First-principles data

With DFT-PBEsol, we obtain for CrSnO2 in P63/mmc (+0.75% biaxial strain in the (11-20) plane) a magnetic moment of 0.7 Bohr magnetons per atom.
Calculations on trigonal V2TiS3Se3 in P3m1 with rVV10 yield a magnetic moment of 0.2 Bohr magnetons per atom.
Calculations on tetragonal Bi2SmO4Cl in P4/mmm with DFT (LDA) yield a magnetic moment of 0.6 Bohr magnetons per atom.
Calculations on monoclinic CrLi2OF5 in Cm with TM yield a magnetic moment of 0.1 Bohr magnetons per atom.
Calculations on GaMn2C MAX phase with DFT-HSE06 yield a magnetic moment of 1.5 Bohr magnetons per atom.
Calculations on trigonal PdNiMnSe6 in P312 with rVV10 (remark: not the ground state) yield a magnetic moment of 0.3 Bohr magnetons per atom.
With DFT-r2SCAN, we obtain for tetragonal GaCo2LiO4 in I-42m (remark: not the ground state) a magnetic moment of 0.8 Bohr magnetons per atom.
Experimentally, unstrained Co0.25Ni0.75 (alloy, Fm-3m) has a saturation moment per atom of 0.89 μB. With DFT-PBEsol, we obtain for L12-ordered CoNi3 (+1.6% equibiaxial strain in (001)) a magnetic moment of 0.9 Bohr magnetons per atom.
With r2SCAN+SOC, we obtain for rhombohedral FeCrF6 in R-3 (remark: not the ground state) a magnetic moment of 1.0 Bohr magnetons per atom.
Calculations on FeSi2 in Fmmm with vdW-DF-cx yield a magnetic moment of 0.0 Bohr magnetons per atom.
Experiment gives PtFe (P4/mmm) at ambient pressure a net moment of 1.7 μB/atom. With DFT-HSE06, we obtain for fct PtFe (under 3 GPa pressure) a magnetic moment of 1.8 Bohr magnetons per atom.
With r2SCAN+rVV10, we obtain for orthorhombic Fe3Ni in Pmmm a magnetic moment of 2.3 Bohr magnetons per atom.
Calculations on trigonal Pt9NiMn2 in P-3m1 with DFT-PBEsol yield a magnetic moment of 0.8 Bohr magnetons per atom.
With DFT-r2SCAN, we obtain for orthorhombic Mn2C in Pnnm a magnetic moment of 1.8 Bohr magnetons per atom.
Calculations on VFeSb in P63/mmc (+3% uniaxial strain along [1-100], other dimensions held) with HISS (remark: doubtful) yield a magnetic moment of 1.0 Bohr magnetons per atom.
Calculations on rhombohedral CoNiSe2 in R-3m with SCAN yield a magnetic moment of 0.2 Bohr magnetons per atom.
With DFT-r2SCAN, we obtain for monoclinic AuNi4 in C2/m a magnetic moment of 0.6 Bohr magnetons per atom.
Calculations on cubic Fe4TiSc in F-43m with DFT-r2SCAN (remark: doubtful) yield a magnetic moment of 1.1 Bohr magnetons per atom.
With r2SCAN+rVV10, we obtain for tetragonal Ga3Al3Ru2Mn4 in I4/mmm a magnetic moment of 1.0 Bohr magnetons per atom.
As measured, unstrained EuC2 (C2/c) has a saturation moment per atom of 2.233 μB (ceramic, 2.5 K, vibrating sample magnetometry up to 14 T). With DFT-PBEsol, we obtain for tetragonal EuC2 in I4/mmm (+2% equibiaxial strain in (001)) a magnetic moment of 2.3 Bohr magnetons per atom.
Calculations on cubic Mg3VSe4 in P-43m with mBEEF yield a magnetic moment of 0.4 Bohr magnetons per atom.
Calculations on rhombohedral VCaO3 in R3c (keeping the CaNbO3 lattice) with DFT-PBEsol yield a magnetic moment of 0.2 Bohr magnetons per atom.
With DFT-r2SCAN, we obtain for Co4AlGa2Ge in Pmmm a magnetic moment of 0.3 Bohr magnetons per atom.
Calculations on cubic Ir7Fe in Fm-3m (under 10 GPa pressure) with DFT-PBEsol (remark: not the ground state) yield a magnetic moment of 0.4 Bohr magnetons per atom.
Calculations on VGaF6 in R-3 with PBEsol+U+SOC yield a magnetic moment of 0.2 Bohr magnetons per atom.
Calculations on tetragonal EuLaPo2 in P4/mmm with DFT-HSE06 yield a magnetic moment of 1.8 Bohr magnetons per atom.
With HSE03, we obtain for CoNi5 in P4/mmm (-1.6% uniaxial strain along [110]) a magnetic moment of 1.0 Bohr magnetons per atom.
With rev-vdW-DF2, we obtain for tetragonal NiPt2Fe in P4/mmm a magnetic moment of 1.2 Bohr magnetons per atom.
Calculations on rhombohedral Zn4Fe2Mn in R-3m with DFT-r2SCAN yield a magnetic moment of 1.2 Bohr magnetons per atom.
Calculations on MnFe5 in F-43m (at 5 GPa) with PBEsol+SOC yield a magnetic moment of 2.3 Bohr magnetons per atom.
With DFT-r2SCAN, we obtain for hexagonal Al3MnTiHf2 in P6mm (-2% uniaxial deformation along [11-20]) (remark: doubtful) a magnetic moment of 0.3 Bohr magnetons per atom.
Calculations on cubic Cu3Mo in Pm-3m (keeping the MoZn3 lattice) with DFT-r2SCAN yield a magnetic moment of 0.6 Bohr magnetons per atom.